First-principles data

[rSCAN] Mo2SSe2Te [P3m1]: computed smallest valence-to-conduction band gap at the same k-point = 0.755 eV
[WC] Sc2AlN3 [I4/mmm]: computed smallest valence-to-conduction band gap at the same k-point = 0.367 eV
[GW (G₀W₀@PBE)] AlTaO4 [P-4m2]: computed smallest valence-to-conduction band gap at the same k-point = 4.634 eV
[GW (G₀W₀@PBE)] carobbiite (KF), at 5 GPa: computed smallest valence-to-conduction band gap at the same k-point = 10.46 eV; vs measured: KF (NaCl structure, Fm-3m) at ambient pressure: band gap 11.0 eV (approximate value)
[r2SCAN] LuAlO3 [C2/m]: computed smallest valence-to-conduction band gap at the same k-point = 5.197 eV
[HSE06@PBE] Zn2SnGeO6 [R3], -4.5% biaxial strain in the (0001) plane, other dimensions held: computed smallest valence-to-conduction band gap at the same k-point = 3.713 eV
[GW (G₀W₀@PBE)] Li4PCl [R-3m], -4.5% biaxial strain in the (0001) plane, other dimensions held: computed smallest valence-to-conduction band gap at the same k-point = 1.783 eV
[HSE06] InGa2YN4 [P-42m]: computed smallest valence-to-conduction band gap at the same k-point = 2.493 eV
[HSE06] ordered CdTe0.5Se0.5 [P-4m2]: computed smallest valence-to-conduction band gap at the same k-point = 1.266 eV
[PBE0@PBE] MoWS4 [P-6m2]: computed smallest valence-to-conduction band gap at the same k-point = 2.925 eV; vs measured: Mo0.5W0.5S2 (alloy, 2H, P63/mmc): smallest direct gap 1.94 eV (80 K, reflectance spectroscopy)
[PBE0@PBE] antifluorite Na2S, +0.5% biaxial strain in the (001) plane: computed smallest valence-to-conduction band gap at the same k-point = 4.050 eV
[r2SCAN+rVV10] YTaBr7Cl [P1]: computed smallest valence-to-conduction band gap at the same k-point = 1.769 eV
[WC] ordered Sn0.5Ge0.5O2 [Cmmm], +1.5% shear strain between [010] and [001]: computed smallest valence-to-conduction band gap at the same k-point = 0.548 eV
[HSE06@PBE] MoSeTe [P-3m1], -1.2% biaxial strain in the (0001) plane: computed smallest valence-to-conduction band gap at the same k-point = 1.771 eV
[HSE06] ordered In0.4Ga0.6As [R3m]: computed smallest valence-to-conduction band gap at the same k-point = 0.591 eV; vs measured: In0.4Ga0.6As (alloy, F-43m): band gap 0.9 eV (polycrystal, direct, n-type, extrapolated to 0 K, optical absorption)
[HSE06@PBE] InGaSSe [P3m1], +1.5% biaxial strain in the (0001) plane: computed smallest valence-to-conduction band gap at the same k-point = 1.130 eV
[GW (G₀W₀@PBEsol)] Li2PdO2 [Immm], -2.25% uniaxial strain along [010]: computed smallest valence-to-conduction band gap at the same k-point = 3.404 eV
[optB88-vdW] SnHfO3 [R-3], -3% biaxial strain in the (0001) plane: computed smallest valence-to-conduction band gap at the same k-point = 3.492 eV
[HSE06@PBE] LuTaO4 [P-4m2]: computed smallest valence-to-conduction band gap at the same k-point = 4.944 eV
[PBE0@PBE] WMo2S4Se2 [P3m1]: computed smallest valence-to-conduction band gap at the same k-point = 2.308 eV
[PBEsol] CsBSe3 [P21/c], -2% uniaxial strain along [010]: computed smallest valence-to-conduction band gap at the same k-point = 1.699 eV
[HSE06@PBE] Pb3S2Se [I4/mmm]: computed smallest valence-to-conduction band gap at the same k-point = 0.729 eV
[HSEsol] Sc2InN3 [I4/mmm]: computed smallest valence-to-conduction band gap at the same k-point = 1.575 eV
[PBEsol] Ge2HfN4 [Cc], +1% biaxial strain in the (100) plane: computed smallest valence-to-conduction band gap at the same k-point = 1.517 eV